[HSE06 hybrid DFT] SnPbGe₂Se₄ (Pm): theoretical band gap = 1.2 eV
[optB86b-vdW] LiCsO (R3̄m): theoretical band gap = 1.9 eV
[HSE06 hybrid DFT] ordered Hg₀.₂Cd₀.₈Te (R3m): theoretical band gap = 1.0 eV [expt.: Hg0.2Cd0.8Te (alloy, F-43m): band gap 1.05 eV (300 K, optical transmission)]
[HSE06 hybrid DFT] BeZn₂Rb₂Se₄ (Ibam): theoretical band gap = 3.4 eV